DFT results

With DFT (PBEsol), we obtain for a 2D sheet of TiSnSe4 a cell length a of 3.577 Å, a unit cell dimension b of 6.524 Å, a mean distance to the closest neighbouring atom of 2.583 Å, a vertical height h between the lowest and highest atoms of 3.149 Å, a min. Sn–1NN distance of 2.686 Å and a distance from tin to the furthest atom in its first coordination sphere of 2.735 Å.
Calculations on VNbO4 (No. 119) (spins ferromagnetic) with DFT (PBEsol) yield a cell length a of 3.857 Å, a c lattice constant of 9.646 Å, a mass per unit volume of 4.811 g/cm^3 and a mean distance to the closest neighbouring atom of 1.969 Å.
Calculations on KYAg10 (No. 191) (+0.8% uniaxial strain along [1-100]) with DFT (PBEsol) yield a cell length a of 5.556 Å, a c lattice constant of 9.148 Å, a mass per unit volume of 8.241 g/cm^3, a mean distance to the closest neighbouring atom of 2.842 Å, a min. K–1NN distance of 3.191 Å and a distance from potassium to the furthest atom in its first coordination sphere of 3.613 Å.
With DFT (PBE), we obtain for Hf4Fe2B (No. 227) a cell length a of 12.31 Å.
Calculations on cubic BaZrO3 (-1% biaxial strain in the (111) plane) with DFT (PBE) yield a cell length a of 4.211 Å, a mass per unit volume of 6.153 g/cm^3, a mean distance to the closest neighbouring atom of 2.276 Å, a min. O–1NN distance of 2.105 Å, a distance from oxygen to the furthest atom in its first coordination sphere of 2.105 Å and a (111) out-of-plane strain of 0.743 %. Experiment gives unstrained BaZrO3 (Pm-3m) a density of 6.26 g/cm³ (pycnometry). Experiment gives unstrained BaZrO3 (cubic perovskite, Pm-3m) a = 4.192 Å.
With DFT (PBEsol), we obtain for Ba2ScTaO6 (No. 25) (-2% biaxial strain in the (010) plane) a cell length a of 4.002 Å, a unit cell dimension b of 8.381 Å, a c lattice constant of 4.009 Å, a mass per unit volume of 7.368 g/cm^3, a mean distance to the closest neighbouring atom of 2.144 Å and a min. O–1NN distance of 1.964 Å.
With r2SCAN meta-GGA, we obtain for In4SiO8 (No. 12) (at 3 GPa) a cell length a of 12.86 Å, a unit cell dimension b of 3.153 Å, a c lattice constant of 10.01 Å, a mass per unit volume of 6.298 g/cm^3, a mean distance to the closest neighbouring atom of 1.957 Å and a min. Si–1NN distance of 1.695 Å.
Calculations on KAgAlF5 (No. 47) with DFT (PBEsol) yield a cell length a of 3.651 Å, a unit cell dimension b of 5.521 Å, a c lattice constant of 5.964 Å, a mass per unit volume of 3.715 g/cm^3, a mean distance to the closest neighbouring atom of 2.038 Å and a min. K–1NN distance of 2.806 Å.
With r2SCAN meta-GGA, we obtain for TiTa2Nb2Ru5 (No. 123) (+1.5% biaxial strain in the (001) plane) a cell length a of 3.109 Å, a c lattice constant of 16.30 Å, a mass per unit volume of 11.60 g/cm^3, a mean distance to the closest neighbouring atom of 2.701 Å, a min. Ru–1NN distance of 2.674 Å and a distance from ruthenium to the furthest atom in its first coordination sphere of 3.153 Å.
With DFT (PBE), we obtain for RhPd2 (No. 12) (-1.5% uniaxial strain along [100]) a cell length a of 14.07 Å, a unit cell dimension b of 2.795 Å, a c lattice constant of 4.765 Å, a mass per unit volume of 11.81 g/cm^3, a mean distance to the closest neighbouring atom of 2.704 Å and a min. Rh–1NN distance of 2.664 Å.
Calculations on L12 FePt3 with DFT (PBEsol) (remark: not the ground state) yield a cell length a of 3.855 Å, a mass per unit volume of 18.58 g/cm^3 and a mean distance to the closest neighbouring atom of 2.726 Å. Experiment gives it a = 3.866 Å (isoferroplatinum) and a density of 18.41 g/cm³ (isoferroplatinum, calculated from X-ray cell).
Calculations on Al7PAs6 (No. 160) (+1.2% uniaxial strain along [0001]) with DFT (PBE) yield a cell length a of 4.019 Å, a c lattice constant of 69.87 Å, a mass per unit volume of 3.412 g/cm^3, a mean distance to the closest neighbouring atom of 2.462 Å, a min. As–1NN distance of 2.474 Å and a distance from arsenic to the furthest atom in its first coordination sphere of 2.497 Å.
With DFT (PBEsol), we obtain for MgSiP2 (No. 33) a cell length a of 6.548 Å, a unit cell dimension b of 8.052 Å, a c lattice constant of 6.324 Å, a mass per unit volume of 2.278 g/cm^3 and a mean distance to the closest neighbouring atom of 2.311 Å. When MgSiP2 (chalcopyrite, I-42d) is measured, the density is 2.296 g/cm³ (X-ray).
Calculations on Ti8Si5Ge3 (C2/m) with DFT (PBE) yield a cell length a of 8.822 Å, a unit cell dimension b of 7.328 Å, a c lattice constant of 8.422 Å, a mass per unit volume of 5.038 g/cm^3, a mean distance to the closest neighbouring atom of 2.625 Å and an angle β between the conventional lattice vectors a and c of 116.2 degrees.
Calculations on VTaO4 (I41md) (+2% biaxial strain in the (001) plane) with DFT (PBEsol) yield a cell length a of 6.759 Å, a c lattice constant of 5.849 Å, a mass per unit volume of 7.355 g/cm^3, a mean distance to the closest neighbouring atom of 1.984 Å, a min. V–1NN distance of 1.999 Å and a distance from vanadium to the furthest atom in its first coordination sphere of 2.013 Å.
Calculations on Tl6VNbO8 (No. 38) (+1.6% biaxial strain in the (001) plane) with DFT (PBE) yield a cell length a of 11.30 Å, a unit cell dimension b of 8.579 Å, a c lattice constant of 7.297 Å, a mass per unit volume of 7.031 g/cm^3, a mean distance to the closest neighbouring atom of 2.096 Å and a min. Tl–1NN distance of 2.481 Å.
With DFT (PBE), we obtain for CsCl-type CoSi (No. 221) (+1.2% biaxial strain in the (111) plane) a cell length a of 2.796 Å, a mass per unit volume of 6.615 g/cm^3, a mean distance to the closest neighbouring atom of 2.383 Å, a min. Si–1NN distance of 2.383 Å, a distance from silicon to the furthest atom in its first coordination sphere of 2.434 Å and a (111) out-of-plane strain of -1.177 %. As measured, unstrained CoSi (B20, P213) has a density of 6.5 g/cm³.
Calculations on Ge5Si (No. 156) (at 1 GPa) with DFT (PBEsol) yield a cell length a of 3.973 Å, a c lattice constant of 9.718 Å, a mass per unit volume of 4.890 g/cm^3, a mean distance to the closest neighbouring atom of 2.421 Å, a min. Si–1NN distance of 2.395 Å and a distance from silicon to the furthest atom in its first coordination sphere of 2.419 Å.
Calculations on AuCoPO4 (No. 63) with PBE+U yield a cell length a of 5.498 Å, a unit cell dimension b of 8.870 Å and a c lattice constant of 6.771 Å.
With DFT (PBEsol), we obtain for Sb2SeTe2 (No. 12) (+1% biaxial strain in the (001) plane) a cell length a of 20.02 Å, a unit cell dimension b of 4.230 Å, a c lattice constant of 7.191 Å, a mass per unit volume of 6.370 g/cm^3, a mean distance to the closest neighbouring atom of 2.891 Å and a min. Te–1NN distance of 2.982 Å.
With r2SCAN+rVV10, we obtain for ZnCdPbO3 (No. 99) (at 1.5 GPa) a cell length a of 4.029 Å, a c lattice constant of 11.21 Å, a mass per unit volume of 7.904 g/cm^3, a mean distance to the closest neighbouring atom of 2.149 Å, a min. O–1NN distance of 2.042 Å and a distance from oxygen to the furthest atom in its first coordination sphere of 2.348 Å.
Calculations on Rb2K4Mn2O5 (P42/mnm) with PBE+U yield a cell length a of 6.925 Å and a c lattice constant of 12.22 Å.
With DFT (PBEsol), we obtain for CaFeSi2O6 hedenbergite (-2% biaxial strain in the (100) plane) a cell length a of 10.04 Å, a unit cell dimension b of 8.658 Å, a c lattice constant of 5.076 Å, a mass per unit volume of 3.830 g/cm^3, a mean distance to the closest neighbouring atom of 1.733 Å and a min. O–1NN distance of 1.596 Å. Experiment gives CaFeSi2O6 (C2/c) a = 9.843, b = 9.007, c = 5.24 Å (1.4 K, powder neutron diffraction, on the paper's own axes). Experiment gives unstrained CaFeSi2O6 (hedenbergite, monoclinic, C2/c) a density of 3.62 g/cm³.
With DFT (PBEsol), we obtain for MnGeO3 ilmenite (+2.4% biaxial strain in the (0001) plane) a cell length a of 5.130 Å, a c lattice constant of 14.01 Å, a mass per unit volume of 5.478 g/cm^3, a mean distance to the closest neighbouring atom of 1.942 Å, a min. Ge–1NN distance of 1.906 Å and a distance from germanium to the furthest atom in its first coordination sphere of 1.973 Å. In experiments on unstrained MnGeO3 (ilmenite, R-3), a = 5.015, c = 14.331 Å. In experiments on unstrained MnGeO3 (orthopyroxene (enstatite type), Pbca), the density is 4.777 g/cm³ (X-ray lattice constants).
Calculations on Co3Ni2Cu3Al8 (Pmm2) with DFT (PBEsol) yield a cell length a of 2.865 Å, a unit cell dimension b of 5.771 Å, a c lattice constant of 11.59 Å, a mass per unit volume of 6.073 g/cm^3, a mean distance to the closest neighbouring atom of 2.468 Å and a min. Ni–1NN distance of 2.455 Å.
With PBE+D3(BJ), we obtain for In2SeS (P-6m2) (-0.75% biaxial strain in the (0001) plane) a cell length a of 3.926 Å, a c lattice constant of 16.56 Å, a mass per unit volume of 5.117 g/cm^3, a mean distance to the closest neighbouring atom of 2.591 Å, a min. S–1NN distance of 2.546 Å and a distance from sulfur to the furthest atom in its first coordination sphere of 2.546 Å.
Calculations on BiSbSeTe2 (No. 44) (+2.25% uniaxial strain along [100]) with DFT (PBE) yield a cell length a of 4.544 Å, a unit cell dimension b of 6.270 Å, a c lattice constant of 22.07 Å, a mass per unit volume of 7.024 g/cm^3, a mean distance to the closest neighbouring atom of 3.068 Å and a min. Sb–1NN distance of 2.935 Å.
Calculations on Mn4Ni4P7 (No. 139) with DFT (PBE) yield a cell length a of 12.21 Å and a c lattice constant of 4.899 Å.
Calculations on Se (No. 152) (+1.5% biaxial strain in the (0001) plane) with PBE+D3(BJ) yield a cell length a of 4.127 Å, a c lattice constant of 5.090 Å, a mass per unit volume of 5.240 g/cm^3, a mean distance to the closest neighbouring atom of 2.434 Å, a min. Se–1NN distance of 2.434 Å and a distance from selenium to the furthest atom in its first coordination sphere of 2.434 Å. Experimentally, unstrained Se (hexagonal (gray, γ), P3121) has a = 4.35, c = 4.96 Å (291 K). Experimentally, unstrained Se (hexagonal, P3121) has a density of 4.808 g/cm³ (299 K).
With PBE+D3(BJ), we obtain for W3VS7Se (No. 156) (-2% biaxial strain in the (0001) plane) a cell length a of 3.104 Å, a c lattice constant of 24.23 Å, a mass per unit volume of 7.442 g/cm^3, a mean distance to the closest neighbouring atom of 2.389 Å, a min. Se–1NN distance of 2.517 Å and a distance from selenium to the furthest atom in its first coordination sphere of 2.517 Å.
With DFT (PBE), we obtain for stannite-type Cu2ZnSnS4 (-2% uniaxial strain along [001]) a cell length a of 5.509 Å, a c lattice constant of 10.75 Å, a mass per unit volume of 4.472 g/cm^3, a mean distance to the closest neighbouring atom of 2.342 Å, a min. Zn–1NN distance of 2.372 Å and a distance from zinc to the furthest atom in its first coordination sphere of 2.372 Å. Experiment gives unstrained Cu2ZnSnS4 (kesterite, I-42m) a = 5.427, c = 10.848 Å (powder, X-ray diffraction) and a density of 4.54 g/cm³ (powder, measured density, not X-ray, direct density measurement).
With DFT (PBE), we obtain for Pb3Ti2SnO9 (No. 8) (-0.75% biaxial strain in the (001) plane) a cell length a of 11.13 Å, a unit cell dimension b of 5.431 Å, a c lattice constant of 7.348 Å, a mass per unit volume of 7.498 g/cm^3, a mean distance to the closest neighbouring atom of 2.020 Å and a min. O–1NN distance of 1.738 Å.